| compound | symmetry | system | theory | remark | highest phonon wavenumber at q = 0 (without LO–TO splitting) [cm⁻¹] | observed |
|---|---|---|---|---|---|---|
| tetragonal BiCu2LiS4 | I-42m, no. 121 | ε_biax = +1.5% in the (001) plane, all other strains zero | HSE06 | without LO-TO splitting | 345 | - |
| monoclinic NiZrHfS4 | Cm, no. 8 | -1% biaxial strain parallel to (001) | PET-OMat-S+D3(BJ) (machine-learned potential) | without LO-TO splitting | 402 | - |
| YScIn2N4 | Cmmm | - | MACE-MPA-0 (machine-learned potential) | without LO-TO splitting | 545 | - |
| orthorhombic CdSrBaAs2 | Cmc2_1, no. 36 | -3% biaxial strain parallel to (001) | PET-OMat-S (machine-learned potential) | without LO-TO splitting | 180 | - |
| Ta2TiSi2C5 | P3m1 | - | r²SCAN | without LO-TO splitting | 777 | - |
| orthorhombic AlBNSb | Pmm2, no. 25 | - | GGA-PBEsol | without LO-TO splitting | 879 | - |
| monoclinic LuSbBr6 | C2, no. 5 | - | HSE06+D3 | without LO-TO splitting | 194 | - |
| trigonal indium(I) selenide (In2Se) | P-3m1, no. 164 | - | GGA-PBEsol | without LO-TO splitting | 126 | - |
| hexagonal Mo4GeSn3 | P-6m2, no. 187 | - | r²SCAN | without LO-TO splitting | 263 | - |
| YHBr2 | P63/mmc | -1.2% biaxial strain in the (0001) plane | PET-MAD-S 1.6+D3(BJ) (machine-learned potential) | without LO-TO splitting | 1224 | - |
| tetragonal VNb7 | I4/mmm, no. 139 | - | GFN1-xTB (tight binding) | without LO-TO splitting | 209 | - |
| monoclinic Cd2PbSeTe2 | Cm, no. 8 | - | GGA-PBEsol | without LO-TO splitting | 180 | - |
| VPdNi2Ge2 | P4mm | - | GGA-PBEsol | without LO-TO splitting | 298 | - |
| BaSbO3 | R-3 | -1.5% biaxial strain in the (11-20) plane | GGA-PBEsol | without LO-TO splitting | 580 | unstrained BaSbO3 (breathing-distorted cubic perovskite, Fm-3m): highest zone-centre phonon 672 cm⁻¹ (powder, Raman scattering) |
| H4SnNCl3 | R3 | - | GGA-PBEsol | without LO-TO splitting | 3300 | - |
| monoclinic PbZnK2O4 | P2/m, no. 10 | at the lattice parameters of K2CdPbO4 | r²SCAN | without LO-TO splitting | 467 | - |
| antiperovskite Sr3SnO | Pm-3m | -2.4% biaxial strain in the (001) plane | r²SCAN | without LO-TO splitting | 291 | - |
| chalcopyrite zinc silicon nitride | - | +1.2% biaxial strain parallel to (001) | GGA-PBEsol | without LO-TO splitting | 872 | - |
| tetragonal Nb2ZrN | P4/nmm, no. 129 | - | r²SCAN | without LO-TO splitting | 528 | - |
| GeSi3 | P-6m2 | - | GGA-PBEsol | without LO-TO splitting | 492 | Si0.75Ge0.25 (diamond-type random alloy, Fd-3m): highest zone-centre phonon 502 cm⁻¹ (film, 300 K, Raman scattering) |
| MoW3 | Immm | +2% biaxial strain in the (010) plane | r²SCAN | without LO-TO splitting | 243 | - |
| orthorhombic Sn2F3Br | Cmcm, no. 63 | - | PET-MAD-S 1.6 (machine-learned potential) | without LO-TO splitting | 413 | - |
| hexagonal TiBaAs2 | P6_3/mmc, no. 194 | +1.2% biaxial strain parallel to (0001) | r²SCAN | without LO-TO splitting | 250 | - |
| AgBrCl | P21/m | - | vdW-DF-C09 | without LO-TO splitting | 234 | - |
| monoclinic Pt2HfGe3 | Pm, no. 6 | - | GGA-PBEsol | without LO-TO splitting | 244 | - |
| L21 AlCo2Nb | - | -0.8% biaxial strain parallel to (001) | GGA-PBEsol | without LO-TO splitting | 331 | - |
| cubic AlCuRuNb | F-43m, no. 216 | - | PET-OMAD-S (machine-learned potential) | without LO-TO splitting | 282 | - |
| orthorhombic SiGeCl4 | Pmn2_1, no. 31 | ε_biax = +3% in the (100) plane, all other strains zero | r²SCAN+D3(BJ) | without LO-TO splitting | 606 | - |
| MoPtO4 | I41md | - | GGA-PBEsol | without LO-TO splitting | 700 | - |
| ZrNbTiN3 | P-3m1 | - | SevenNet-l3i5 (machine-learned potential) | without LO-TO splitting | 739 | - |
| hexagonal close-packed titanium | - | - | MACE-MPA-0 (machine-learned potential) | without LO-TO splitting | 115 | - |
| trigonal Mg2STe | P3m1, no. 156 | - | PET-OMAD-S (machine-learned potential) | without LO-TO splitting | 337 | - |